formula, symmetry, case, functional, remark, result, experiment
In1 Te1, "C2/m, no. 12", -, optB88-vdW, -, computed max. energy gap near E_F 0.653 eV; computed energy of the lowest unoccupied state relative to the highest occupied state 0.653 eV, "In1 Te1 (I4/mcm): band gap = 0.22 eV (polycrystal, optical absorption)"
Co1 Sb1 Sc4(001) surface, "C2/c, no. 15", 12.6 Å film, DFT (PBEsol), -, E_surf 1.4 J m-2, -
In5 Ti2, "P4/mbm, no. 127", "Sn_{Ti}, 1 in 8", GAM, doubtful: it includes the strain energy of another functional's geometry, substitutional energy 1.2 eV, -
Ir1 La1 O1 Sb1(100) surface, "P4/nmm, no. 129", 6.3 Å film, DFT-LDA, -, WF 3.8 eV, -
Se2 Ti1, "P6_3/mmc, no. 194", "two-dimensional (2D) nanosheet, 1 layer", r²SCAN+D3(BJ), -, density of states within about 0.2 eV of the Fermi energy 0.268 states/eV per atom, -
chalcopyrite ZnGeP2, I-42d, "B substituting for Ge, 1 in 8", hybrid DFT (HSE06), doubtful: it includes the strain energy of another functional's geometry, substitutional energy 1.3 eV, -
As2 S6 Sr1, "P-31m, no. 162", -, rVV10, -, computed band gap 0.3 eV, -
La3NiSi3, Imm2, "(010) surface, 10.8 Å film", DFT-LDA, doubtful: it includes the strain energy of another functional's geometry, E_surf 1.5 J m-2, -
Li2ZnGeO4, Pmn21, "(110) surface, 8.2 Å film", DFT (PBEsol), -, ionization energy 6.1 eV, -
S3 Se4 Zn7, "R3m, no. 160", -, DFT (r2SCAN), -, computed max. energy gap near E_F 1.931 eV; computed energy of the lowest unoccupied state relative to the highest occupied state 1.931 eV, -
LaReIn5, P4/mmm, -, rMS-RPBEl, -, density of states within about 0.4 eV of the Fermi energy 0.579 states/eV per atom, -
O3 V1 Zn1(001) surface, "Pnma, no. 62", 7.5 Å film, DFT (r2SCAN), -, E_surf 1.1 J m-2, -
CaCu8As4, I4/m, "(101) surface, 7.1 Å film", DFT (PBEsol), -, density of states within about 0.2 eV of the Fermi energy 0.425 states/eV per atom, -
F3 Pd1 Tl1, "Pm-3m, no. 221", "Hg_{Tl}, 1 in 8", DFT (r2SCAN), -, lattice parameter along the a axis 4.255 Å; average nearest-neighbor distance at the 12-coordinate dopant site 3.133 Å; relative change in volume per atom -1.248 %, -
Se5 Si1 Y5, "C2/m, no. 12", -, MS-B86bl, doubtful: it includes the strain energy of another functional's geometry, formation energy per atom -1.8 eV atom⁻¹, -
Al2 Co3 Nb4 Ru1, "C2, no. 5", -, optB88-vdW, -, density of states within about 0.4 eV of the Fermi energy 0.959 states/eV per atom, -
Ag3 Pt1, "R-3m, no. 166", -, EAM (force field), -, lowest zone-center optical phonon frequency (negative if imaginary) 46.03 cm⁻¹, -
Co1 Ru4 Ta2 Ti3(110) surface, "P4mm, no. 99", 6.4 Å film, DFT (PBEsol), -, WF 4.6 eV, -
Ca4 Ge1 S1 Te4, "I4, no. 79", -, DFT (r2SCAN), -, average volume per atom 30 Å^3/atom, -
La4 O4 Pb1 Sn3, "I4mm, no. 107", -, DFT (PBEsol), -, bulk modulus K 65 GPa, -
Lu4 O12 Zr3, "P-1, no. 2", "Hf_{Zr} (site 2 of 2), 1 in 6", optB88-vdW, -, computed max. energy gap near E_F 4.137 eV; computed energy of the lowest unoccupied state relative to the highest occupied state 4.137 eV, -
ordered Ga0.5Al0.5Sb(100) surface, "Pmn2_1, no. 31", 17.3 Å film, HSEsol+SOC, -, ionization energy 4.9 eV, -
beta-Ti3Au, Pm-3n, "Ag substituting for Ti, 1 in 24", r²SCAN+SOC, -, density of states within about 0.4 eV of the Fermi energy 0.992 states/eV per atom, -
H3 I6 Sc2 Y1, "Cm, no. 8", -, rVV10, -, formation energy per atom -1.3 eV atom⁻¹, -
Hg1 Se6 Sn5, "C2/m, no. 12", -, DFT (PBEsol), -, computed band gap 0.0 eV, -
Al1 Nb1 O6 Sr2, "Fm-3m, no. 225", "Pb_{Al}, 1 in 4", hybrid DFT (HSE06), doubtful: it includes the strain energy of another functional's geometry, substitutional energy 9.4 eV, -
ordered Ba0.5Ca0.5RuO4, "P-1, no. 2", "N_{O} (4-fold site), 1 in 24", DFT (r2SCAN), -, total magnetic moment per cell 11 Bohr magnetons; largest on-site spin moment 0.921 Bohr magnetons, -
Pt1 V15, "Pm-3m, no. 221", "neutral Pt_{V} (site 1 of 4), 32-atom cell, V-rich", rMS-RPBEl, doubtful: it includes the strain energy of another functional's geometry, defect formation enthalpy ΔH_f 0.7 eV, -
Na4CoO4, P-1, "neutral Na vacancy (site 3 of 4), 36-atom cell", DFT (PBEsol), not the ground state; doubtful, computed max. energy gap near E_F 0.208 eV, -
O9 Te4, "R-3, no. 148", "Se_{Te} (6-fold site), 1 in 8", HSE06+D3(BJ), -, computed max. energy gap near E_F 3.190 eV; computed energy of the lowest unoccupied state relative to the highest occupied state 3.190 eV, -
B2 Cs1 O6 Ta1, "Pmn2_1, no. 31", "Nb_{Ta}, 1 in 4", hybrid DFT (HSE06), doubtful: it includes the strain energy of another functional's geometry, substitutional energy 0.8 eV, -
Bi1 Cs1 H1 In1(11-20) surface, "P3m1, no. 156", 4.8 Å film, DFT (r2SCAN), -, CBM depth below vacuum 2.5 eV, -